* Cr2AlAs (space group P21): rSCAN density of states within about 0.2 eV of the Fermi level 0.800 states/eV per atom, spin polarisation near the Fermi level 16.32 %, largest spin moment on one atom 1.962 μB
* β′-AgZn (space group Pm-3m, cubic): PET-MAD-S 1.6 (machine-learned potential) (remark: without LO-TO splitting) highest zone-center phonon frequency 153 cm⁻¹
* ordered LiAgSe0.5Te0.5 (space group P4mm, tetragonal): PBEsol elastic constant C33 65.03 GPa, elastic constant C44 12.63 GPa, Poisson's ratio (Hill average) 0.338, longitudinal speed of sound in a polycrystal 3.244 km/s, transverse speed of sound in a polycrystal 1.607 km/s, elastic Debye temperature 198.8 K
* monoclinic zirconium(IV) oxide (space group P21/c, monoclinic): PBE energy relative to the fluorite structure -70.67 meV/atom
* VNb5N6 (space group P-6m2, hexagonal), -2% (11-20) biaxial strain: PET-OMAD-S (machine-learned potential) energy relative to the unstrained cell 14.69 meV/atom, mean in-plane stress, positive in tension -11.78 GPa
* ordered In0.25Ga0.5Al0.25As (space group Cm, monoclinic): LDA shortest distance from As to its first shell of neighbours 2.408 Å, longest distance from As to its first shell of neighbours 2.602 Å
* marcasite-type ruthenium diantimonide: PBEsol shear modulus (Hill average) 83.32 GPa, Young's modulus (Hill average) 206.4 GPa, Poisson's ratio (Hill average) 0.239, longitudinal speed of sound in a polycrystal 5.171 km/s, transverse speed of sound in a polycrystal 3.029 km/s, elastic Debye temperature 362.4 K [experimental value: Debye temperature = 359 K (single crystal, calorimetric, specific heat)]
* arsenious sulfide (space group C2/m, monoclinic): PBE+D3(BJ) volume 20.4 Å³ per atom [experimental value: As2S3 (P21/c): volume = 23.14 Å³/atom (diffraction)]
* ordered Ge0.5Sn0.5S2, two-dimensional crystal: PBEsol mean distance to the nearest neighbour 2.446 Å, height between the outermost atoms 2.901 Å, lattice constant a 3.518 Å, lattice constant b 6.110 Å, mean distance from the Ge site to its 6 nearest neighbours 2.434 Å
* Mg2GeSiN4 (space group I-4), at 10 GPa: WC calculated band gap 3.47 eV
* ordered WGe0.5Si1.5 (space group Amm2, orthorhombic), -2.25% equibiaxial strain in (001), other strain components zero: PBEsol energy relative to the unstrained cell 25.48 meV/atom, mean in-plane stress, positive in tension -13.71 GPa
* HfCrN2 (space group P-6, hexagonal): TPSS (remark: not the ground state; doubtful) calculated band gap 0.00 eV
* LiVO2 (space group I41/amd, tetragonal), ε_[110] = -1.2%, uniaxial: PBE density of states within about 0.4 eV of the Fermi level 0.499 states/eV per atom, largest spin moment on one atom 1.519 μB, energy relative to the unstrained cell 0.816 meV/atom, uniaxial stress, positive in tension -2.381 GPa
* Hf2Pd (space group I4/mmm): PBE (remark: without LO-TO splitting) highest zone-center phonon frequency 167 cm⁻¹
* Mg3NiC4 (space group Immm): PET-OMat-S (machine-learned potential) volume 10.8 Å³ per atom
* TaNb3N4 (space group Pmm2), at 1.5 GPa: PBE lattice constant a 2.908 Å, lattice constant b 2.907 Å, lattice constant c 10.30 Å, density 9.829 g/cm³, mean distance to the nearest neighbour 2.222 Å, mean distance from the N site to its 6 nearest neighbours 2.236 Å
* GeSc2S4 (space group I-4m2): PET-OMat-S (machine-learned potential) formation energy -1.34 eV per atom
* IrCo3 (space group Pm-3m, cubic): PBEsol density of states within about 0.2 eV of the Fermi level 1.431 states/eV per atom
* titanium orthosilicate (space group C2, monoclinic), ε_[001] = +4.5%, uniaxial: r2SCAN lattice constant a 8.992 Å, lattice constant b 5.189 Å, lattice constant c 9.462 Å, density 2.105 g/cm³, mean distance to the nearest neighbour 1.695 Å, shortest distance from Si to its first shell of neighbours 1.614 Å
* CoWP (space group Pnma, orthorhombic), shear strain of +1.2% between the [010] and [001] directions: LDA density of states within about 0.4 eV of the Fermi level 0.609 states/eV per atom
* ordered ZnS0.5Te0.5 (space group R3m, rhombohedral), -1.6% (0001) biaxial strain: GLLB-SC hole mass (harmonic mean over directions) 0.252 m_e
* TiTaC2 (space group P4/mmm), +1% uniaxial strain along [100]: r2SCAN volume 10.8 Å³ per atom
* Cu2SeTe (space group P-6m2): PBEsol volume 18.1 Å³ per atom
* InBi (space group P63/mmc): PBE+D3(BJ) density of states within about 0.2 eV of the Fermi level 0.600 states/eV per atom, energy relative to the P4/nmm structure 89.32 meV/atom
* ordered PtS1.25Te0.5Se0.25, two-dimensional crystal: HSE03 calculated smallest direct gap 1.408 eV
* 4H-carborundum, ε_[0001] = -2.4%, uniaxial: Tersoff (force field) volume 10.2 Å³ per atom [experimental value: unstrained SiC (R3m): volume = 10.36 Å³/atom (diffraction)]
* InScN2 (space group P3m1): PBEsol calculated smallest direct gap 1.440 eV
* CoMnCTe (space group Pmn21, orthorhombic): PBEsol net magnetic moment 0.56 μB per atom
* K3Ta2NbO9 (space group P4/mmm, tetragonal): PBE (remark: doubtful: it includes the strain energy of another functional's geometry) formation energy -2.63 eV per atom
* Pt4Pd2GeSi2 (space group Immm), +3% uniaxial strain along [010], other dimensions held: r2SCAN mean distance to the nearest neighbour 2.486 Å, shortest distance from Ge to its first shell of neighbours 2.549 Å, longest distance from Ge to its first shell of neighbours 2.589 Å
* Pb3HfTi2O9 (space group Cmmm, orthorhombic): MACE-MPA-0 (machine-learned potential) volume 13.2 Å³ per atom
* CdCoO2 (space group Pmc21), spins alternating (001) planes: PBEsol volume 13.5 Å³ per atom